Lu5Ni19B6 (P6/mmm): calculated and measured properties

Lattice constant c
- calculated, PBE: 16.96 Å
- lab: 17.161 Å (diffraction)
- lab: 16.971 Å (298 K)

Lattice constant a
- calculated, PBE: 4.912 Å
- lab: 4.943 Å (298 K)

Volume
- calculated, PBE: 11.82 Å³/atom
- calculated, r²SCAN: 11.59 Å³/atom
- lab: 12.10 Å³/atom (diffraction)